Relaxed structures from a DFT study of interstitial Cl in MgO (Fm-3m)

They can include metastable forms and reference structures, such as a clean host or a free molecule. Learned potentials proposed many of the starting structures, and made any amorphous part.

A periodic cell (ClMg39O39, charge +3), relaxed in r2SCAN with forces of up to 0.50 eV/Å left:
79
Lattice="-6.306 4.204 6.306 -6.306 -6.306 4.204 6.306 4.204 6.306" pbc="T T T"
O -2.041 -2.088 2.065
Mg -1.853 0.014 2.055
O 0.095 0.012 2.06
Mg 2.119 2.116 4.146
Mg -4.145 -4.235 4.192
O -4.096 -2.141 4.178
Mg -2.013 -2.096 4.165
O -1.997 0.024 4.172
Mg 0.065 0.025 4.185
O -4.157 2.125 4.17
Mg -2.033 2.141 4.157
O 0.049 2.124 4.165
Mg -3.945 0.047 4.434
Mg -6.24 -4.194 6.282
O -4.165 -4.187 6.269
O -6.252 -2.119 6.311
Mg -4.141 -2.101 6.291
O -2.045 -2.064 6.261
Mg -1.997 0.032 6.328
O 0.058 0.034 6.282
O -6.25 2.112 6.253
Mg -4.149 2.141 6.298
O -2.049 2.123 6.264
Mg 0.048 2.107 6.26
O 2.148 2.12 6.27
Mg -6.25 0.034 6.425
O -4.086 0.031 6.374
Mg -0.223 4.207 8.176
O -4.154 -2.088 8.335
O -2.164 4.226 8.301
O -8.364 -2.079 8.352
Mg -6.278 -2.094 8.375
Mg -2.047 -2.054 8.352
Mg -8.351 0.007 8.374
O -6.251 0.016 8.401
Mg -4.13 0.039 8.388
O -2.037 0.023 8.401
Mg 0.04 -0.002 8.37
Mg 2.163 1.916 8.375
Mg -6.236 2.117 8.376
O -4.163 2.121 8.38
Mg -2.087 2.106 8.373
O 0.035 2.123 8.383
Mg -4.179 4.22 8.351
Cl 2.099 4.225 8.424
O -0.342 4.657 10.093
Mg -4.139 -2.093 10.282
O -10.481 -2.094 10.449
Mg -8.419 -2.093 10.414
O -6.268 -2.087 10.428
Mg -6.248 0.03 10.446
Mg -4.166 2.133 10.45
Mg -12.552 -2.081 10.461
O -2.05 -2.091 10.473
O -8.359 0.014 10.46
O -4.15 0.018 10.474
Mg -2.064 0.002 10.484
O 0.053 -0.023 10.48
Mg 0.028 1.943 10.459
O -6.247 2.125 10.468
O -2.046 2.139 10.474
O -4.193 4.231 10.475
Mg -2.223 4.222 10.472
O -2.106 6.374 10.466
Mg 0.071 6.502 10.479
O 0.454 3.789 10.842
O -6.272 0.079 12.516
O -2.048 0.02 12.572
Mg -8.395 0.051 12.559
Mg -4.146 0.233 12.562
Mg -2.032 2.148 12.566
Mg -6.272 2.17 12.55
O -4.153 2.178 12.562
Mg -4.164 4.223 12.571
O -2.035 4.234 12.56
Mg -2.05 6.325 12.571
Mg -4.143 2.145 14.676
O -6.257 2.157 14.66
O -4.152 4.18 14.684

A periodic cell (ClMg39O39, atomic moments summing to 0.9 μB), relaxed in r2SCAN with forces of up to 0.12 eV/Å left:
79
Lattice="-6.306 4.204 6.306 -6.306 -6.306 4.204 6.306 4.204 6.306" pbc="T T T"
O -2.082 -2.138 2.105
Mg -2.075 -0.032 2.095
O 0.032 -0.03 2.102
Mg -4.159 -4.265 4.204
O -4.203 -2.223 4.161
Mg -2.058 -2.172 4.176
Mg -4.146 -0.299 4.21
O -2.022 -0.084 4.176
Mg 0.063 -0.054 4.172
Cl -4.03 1.923 4.159
Mg -1.807 2.04 4.201
O 0.113 2.09 4.157
Mg 2.139 2.054 4.191
O -2.191 -2.172 6.176
O 0.071 0.081 6.177
Mg -6.25 -4.241 6.259
O -4.179 -4.241 6.305
Mg -4.194 -2.168 6.295
O -6.272 -2.147 6.283
Mg -6.27 -0.059 6.31
O -4.181 -0.058 6.291
Mg -2.041 -0.063 6.32
O -2.041 2.079 6.29
Mg 0.062 2.087 6.293
O 2.155 2.075 6.289
Mg 2.136 4.147 6.286
Mg -2.037 4.163 6.317
O 0.048 4.162 6.295
O 4.227 4.165 6.291
O -6.321 1.943 6.43
Mg -6.283 4.165 6.36
O -4.035 4.207 6.43
Mg -4.221 2.124 6.467
O -0.501 -1.623 7.923
O -8.329 -2.143 8.384
Mg -6.25 -2.12 8.39
O -4.204 -2.139 8.398
Mg -2.217 -2.123 8.386
O -6.272 -0.06 8.416
Mg -8.341 -0.015 8.386
Mg -4.197 -0.016 8.385
O -2.196 0.1 8.406
Mg 0.021 0.098 8.375
Mg -6.296 2.056 8.429
O -4.197 2.102 8.442
Mg -2.081 2.1 8.393
O 0.04 2.101 8.396
Mg 2.146 2.055 8.369
O 2.137 4.146 8.381
Mg -4.146 4.198 8.43
O -2.031 4.18 8.435
Mg 0.046 4.167 8.4
Mg -2.052 -0.042 10.445
Mg -6.286 -0.057 10.48
O -8.353 -0.049 10.472
O -4.182 -0.046 10.452
O 0.038 -0.042 10.481
O -6.257 2.044 10.484
Mg 0.008 2.043 10.496
Mg -4.157 2.075 10.48
O -2.066 2.064 10.504
Mg -2.084 4.136 10.51
O 0.037 4.134 10.505
O -4.154 4.163 10.49
Mg -0.157 6.166 10.493
O -2.119 6.261 10.5
Mg -4.17 -0.031 12.396
Mg -6.274 2.066 12.514
Mg -8.393 -0.022 12.571
O -6.271 -0.047 12.587
O -2.041 -0.041 12.57
O -4.158 2.06 12.579
Mg -2.057 2.05 12.586
O -2.082 4.148 12.601
Mg -4.182 4.183 12.571
Mg -2.065 6.263 12.625
Mg -4.04 2.251 14.689
O -4.157 4.209 14.684
O -5.652 1.466 15.204

A periodic cell (ClMg39O39, charge +3), relaxed in HSE06 with forces of up to 0.16 eV/Å left:
79
Lattice="-6.306 4.204 6.306 -6.306 -6.306 4.204 6.306 4.204 6.306" pbc="T T T"
O -2.042 -2.088 2.07
Mg -1.852 0.012 2.055
O 0.093 0.008 2.062
Mg 2.11 2.109 4.141
Mg -4.153 -4.238 4.191
O -4.131 -2.093 4.177
Mg -2.007 -2.089 4.165
O -1.988 0.025 4.172
Mg 0.065 0.024 4.186
O -4.159 2.12 4.172
Mg -2.03 2.146 4.158
O 0.046 2.135 4.15
Mg -3.919 0.067 4.44
Mg -6.24 -4.201 6.276
O -4.168 -4.18 6.264
O -6.248 -2.076 6.274
Mg -4.133 -2.099 6.293
O -2.044 -2.069 6.262
Mg -1.996 0.036 6.331
O 0.058 0.04 6.279
O -6.244 2.107 6.255
Mg -4.142 2.15 6.305
O -2.049 2.126 6.262
Mg 0.043 2.107 6.25
O 2.149 2.117 6.263
O -4.104 0.03 6.366
Mg -6.241 0.05 6.456
Mg -0.231 4.19 8.15
O -8.359 -2.075 8.345
O -4.147 -2.097 8.334
Mg -4.179 4.22 8.348
O -2.155 4.225 8.319
Mg -6.278 -2.09 8.377
Mg -2.041 -2.053 8.351
Mg -8.351 0.011 8.378
O -6.249 0.013 8.415
Mg -4.127 0.041 8.392
O -2.041 0.02 8.399
Mg 0.037 -0.001 8.362
Mg 2.164 1.921 8.36
Mg -6.233 2.119 8.388
O -4.163 2.12 8.382
Mg -2.091 2.1 8.365
O 0.035 2.131 8.38
Cl 2.093 4.227 8.429
O -0.287 4.673 10.147
Mg -4.139 -2.1 10.281
O -10.477 -2.091 10.449
Mg -8.423 -2.092 10.413
O -6.27 -2.085 10.42
Mg 0.001 1.903 10.434
Mg -12.551 -2.079 10.469
O -2.053 -2.1 10.469
O -8.37 0.025 10.469
Mg -6.249 0.023 10.45
O -4.155 0.01 10.482
Mg -2.073 -0.009 10.482
O 0.051 -0.033 10.478
O -6.249 2.112 10.485
Mg -4.17 2.124 10.451
O -2.043 2.141 10.466
O -4.203 4.228 10.472
Mg -2.249 4.205 10.461
O -2.07 6.33 10.467
Mg 0.093 6.54 10.504
O 0.416 3.766 10.784
O -2.024 4.234 12.55
Mg -8.404 0.048 12.558
O -6.276 0.033 12.556
O -2.044 0.025 12.571
Mg -4.132 0.232 12.566
Mg -6.274 2.18 12.557
O -4.158 2.172 12.567
Mg -2.039 2.156 12.559
Mg -4.165 4.22 12.567
Mg -2.047 6.32 12.58
O -6.256 2.167 14.661
Mg -4.137 2.154 14.679
O -4.151 4.19 14.683

A periodic cell (ClMg39O39, charge +3), relaxed in DD-RSH-CAM with forces of up to 0.30 eV/Å left:
79
Lattice="-6.306 4.204 6.306 -6.306 -6.306 4.204 6.306 4.204 6.306" pbc="T T T"
O -2.04 -2.089 2.071
Mg -1.842 0.011 2.052
O 0.094 0.009 2.059
O 0.05 2.137 4.146
Mg 2.108 2.113 4.14
Mg -4.148 -4.24 4.193
O -4.159 -2.058 4.181
Mg -2.005 -2.094 4.166
O -1.982 0.024 4.176
Mg 0.064 0.024 4.186
O -4.158 2.119 4.179
Mg -2.019 2.15 4.154
Mg -3.889 0.075 4.453
O -6.249 -2.044 6.249
Mg 0.044 2.101 6.24
Mg -6.24 -4.201 6.278
O -4.168 -4.175 6.262
Mg -4.138 -2.095 6.296
O -2.046 -2.072 6.267
Mg -1.99 0.037 6.339
O 0.056 0.037 6.282
O -6.24 2.104 6.252
O -2.05 2.126 6.263
O 2.148 2.111 6.26
Mg -4.141 2.152 6.308
O -4.11 0.035 6.361
Mg -6.24 0.06 6.49
Mg -0.242 4.18 8.116
O -8.361 -2.072 8.343
O -4.146 -2.095 8.33
Mg -4.18 4.22 8.345
O -2.15 4.218 8.328
Mg -6.28 -2.092 8.376
Mg -2.045 -2.054 8.352
Mg -8.353 0.013 8.39
O -6.251 0.017 8.423
Mg -4.124 0.043 8.392
O -2.041 0.018 8.4
Mg 0.035 -0.01 8.359
Mg 2.167 1.916 8.354
Mg -6.232 2.124 8.397
O -4.163 2.121 8.384
Mg -2.095 2.096 8.366
O 0.03 2.132 8.381
Cl 2.094 4.228 8.43
O -0.246 4.662 10.162
Mg -4.136 -2.104 10.268
O -10.476 -2.091 10.45
Mg -8.429 -2.092 10.406
O -6.271 -2.089 10.411
Mg -0.006 1.884 10.429
Mg -12.55 -2.074 10.472
O -2.05 -2.103 10.466
O -8.373 0.023 10.477
Mg -6.25 0.025 10.453
O -4.154 0.013 10.479
Mg -2.079 -0.017 10.486
O 0.052 -0.032 10.477
O -6.251 2.112 10.486
Mg -4.179 2.122 10.452
O -2.045 2.147 10.462
O -4.21 4.229 10.471
Mg -2.278 4.202 10.459
O -2.044 6.3 10.462
Mg 0.095 6.555 10.505
O 0.382 3.767 10.765
O -2.019 4.236 12.547
Mg -8.4 0.044 12.561
O -6.276 0 12.579
O -2.039 0.031 12.569
Mg -4.126 0.238 12.565
Mg -6.276 2.179 12.553
O -4.159 2.17 12.569
Mg -2.037 2.164 12.556
Mg -4.17 4.216 12.568
Mg -2.047 6.317 12.578
O -6.256 2.166 14.662
Mg -4.134 2.164 14.679
O -4.153 4.195 14.686

A periodic cell (ClMg39O39, charge +3), relaxed in DD-RSH-CAM with forces of up to 0.47 eV/Å left:
79
Lattice="-6.306 4.204 6.306 -6.306 -6.306 4.204 6.306 4.204 6.306" pbc="T T T"
Mg -1.838 0.023 2.043
O -2.045 -2.085 2.062
O 0.095 0.014 2.054
Mg -1.93 -2.057 4.15
Mg 2.132 2.123 4.149
Mg -1.99 2.181 4.147
Mg -4.178 -4.331 4.176
O -4.066 -2.178 4.187
O -1.981 0.035 4.174
Mg 0.078 0.04 4.186
O 0.058 2.135 4.16
O -4.16 2.159 4.171
Mg -3.859 0.252 4.474
O -4.173 -4.162 6.244
O -2.065 -2.053 6.248
O -6.247 2.092 6.243
Mg 0.041 2.105 6.248
Mg -6.237 -4.183 6.289
O -6.25 -2.076 6.264
O 0.059 0.033 6.285
O -2.056 2.121 6.265
O 2.143 2.112 6.258
Mg -4.163 2.175 6.329
Mg -4.155 -2.083 6.356
O -4.114 0.035 6.356
Mg -1.982 0.028 6.351
Mg -6.263 0.034 6.465
Mg -0.229 4.235 8.152
O -4.16 -2.078 8.347
Mg 2.175 1.885 8.261
O -2.145 4.231 8.328
O -8.361 -2.067 8.358
Mg -6.276 -2.087 8.371
Mg -2.055 -2.074 8.357
Mg -8.352 0.012 8.39
O -6.259 0.022 8.416
Mg -4.135 0.045 8.396
O -2.048 0.018 8.403
Mg 0.027 -0.016 8.364
Mg -6.232 2.121 8.383
O -4.16 2.123 8.383
Mg -2.091 2.103 8.368
O 0.05 2.126 8.415
Mg -4.181 4.222 8.361
Cl 2.107 4.191 8.466
O -0.252 4.554 10.23
Mg -4.153 -2.096 10.281
Mg -8.42 -2.097 10.417
O -6.279 -2.083 10.432
Mg -4.173 2.131 10.449
O -10.481 -2.107 10.457
O -2.062 -2.099 10.475
Mg -6.247 0.039 10.465
O -4.154 0.006 10.484
Mg -2.094 -0.033 10.486
O 0.05 -0.039 10.476
O -8.414 0.061 10.467
Mg -0.112 1.875 10.467
O -6.236 2.132 10.47
O -2.071 2.146 10.469
O -4.197 4.235 10.467
Mg -2.251 4.24 10.461
O -2.079 6.344 10.451
Mg 0.035 6.516 10.45
O 0.58 3.708 10.702
O -6.278 0.037 12.545
Mg -6.275 2.158 12.55
O -2.025 4.233 12.548
O -2.049 0.026 12.57
Mg -8.406 0.069 12.556
Mg -4.154 0.236 12.553
O -4.155 2.172 12.562
Mg -2.041 2.158 12.571
Mg -4.17 4.201 12.551
Mg -2.042 6.32 12.555
Mg -4.147 2.141 14.668
O -6.266 2.154 14.659
O -4.159 4.176 14.682
Mg -6.261 2.108 16.763

A periodic cell (ClMg39O39, charge +3), relaxed in HSE06:
79
Lattice="-6.306 4.204 6.306 -6.306 -6.306 4.204 6.306 4.204 6.306" pbc="T T T"
Mg -1.844 0.021 2.042
O -2.047 -2.081 2.064
O 0.094 0.015 2.056
Mg 2.129 2.124 4.149
Mg -4.196 -4.306 4.183
O -4.047 -2.196 4.172
Mg -1.938 -2.046 4.155
O -1.977 0.034 4.169
Mg 0.08 0.038 4.187
O -4.159 2.14 4.17
O 0.055 2.139 4.16
Mg -2.003 2.171 4.153
Mg -3.869 0.191 4.457
O -2.057 -2.054 6.25
O -6.246 2.096 6.245
Mg -6.239 -4.19 6.29
O -4.171 -4.172 6.252
O -6.244 -2.075 6.255
Mg -4.143 -2.093 6.326
Mg -1.985 0.033 6.346
O 0.056 0.035 6.285
O -2.05 2.12 6.268
Mg 0.048 2.109 6.252
O 2.143 2.121 6.266
Mg -4.157 2.163 6.315
Mg -6.253 0.038 6.442
O -4.112 0.032 6.357
Mg -0.229 4.234 8.169
O -4.163 -2.078 8.339
Mg 2.171 1.891 8.304
O -2.15 4.235 8.325
O -8.362 -2.064 8.356
Mg -6.275 -2.084 8.369
Mg -2.057 -2.067 8.358
Mg -8.351 0.015 8.366
O -6.259 0.021 8.412
Mg -4.133 0.039 8.397
O -2.044 0.021 8.402
Mg 0.031 -0.012 8.359
Mg -6.236 2.121 8.38
O -4.164 2.12 8.379
Mg -2.096 2.102 8.371
O 0.046 2.133 8.409
Mg -4.184 4.221 8.357
Cl 2.103 4.201 8.452
O -0.279 4.574 10.239
Mg -4.148 -2.095 10.279
Mg -8.423 -2.111 10.417
O -6.287 -2.07 10.435
Mg -4.169 2.131 10.449
O -10.478 -2.104 10.452
O -2.06 -2.098 10.476
Mg -6.235 0.043 10.463
O -4.159 0.007 10.49
Mg -2.092 -0.023 10.484
O 0.04 -0.042 10.476
O -8.426 0.074 10.468
Mg -0.082 1.88 10.459
O -6.234 2.126 10.473
O -2.065 2.145 10.47
O -4.199 4.235 10.469
Mg -2.253 4.236 10.464
O -2.081 6.348 10.454
Mg 0.044 6.516 10.464
O 0.573 3.705 10.709
O -6.279 0.032 12.549
O -2.027 4.232 12.549
O -2.047 0.025 12.572
Mg -8.405 0.067 12.576
Mg -4.146 0.235 12.564
Mg -6.27 2.163 12.553
O -4.155 2.175 12.563
Mg -2.043 2.153 12.567
Mg -4.173 4.215 12.558
Mg -2.048 6.324 12.556
Mg -4.147 2.138 14.67
O -6.264 2.158 14.659
O -4.156 4.172 14.683
Mg -6.257 2.106 16.764
